DFT results

Compound & Symmetry & Case & Theory & Remark & Result & measured \\
\hline
NbIr & P4/mmm & - & LDA & - & volume per atom 15.3 Å3/atom & volume 15.65 Å³/atom (diffraction) \\
Ca1 H1 Mn1 P1 & P63mc & in the CaZnPH lattice & PBEsol & - & N(E) within ~0.2 eV of EF 0.566 states/eV per atom; degree of spin polarisation around EF -12.02 %; highest spin moment of any atom 3.426 μ_B & - \\
Co2 Ge1 La2 & R-3m & - & MACE-MPA-0 (machine-learned potential) & doubtful: the cell is unstable against strain in DFT & B0 55 GPa & - \\
Ag1 C1 Ni2 Ru1 & P4/mmm & in the MgRuNi2C lattice & PBEsol & - & N(E) within ~0.2 eV of EF 1.063 states/eV per atom; Voigt–Reuss–Hill shear modulus 97.83 GPa; E_Hill 259.9 GPa; elastic stiffness coefficient c11 398.7 GPa; elastic stiffness coefficient c12 195.8 GPa; elastic stiffness coefficient c13 139.3 GPa & - \\
Al3 As3 Ga1 Sb1 & P3m1 & under biaxial strain of -1.2% in the (0001) plane & PBEsol & - & volume per atom 24.0 Å3/atom & - \\
monoclinic AlNbO4 & C2/m & +0.8% uniaxial strain along [010] & r2SCAN & doubtful & effective mass of electrons 1.34 m_e & - \\
C9H8BrNO2 & P-1 & under 8 GPa & r2SCANh & - & theoretical minimum direct energy gap 2.140 eV & - \\
LaAgSeSO8 & P3m1 & +2.4% biaxial strain in the (0001) plane & vdW-DF-C09 & - & theoretical electronic band gap 2.76 eV & - \\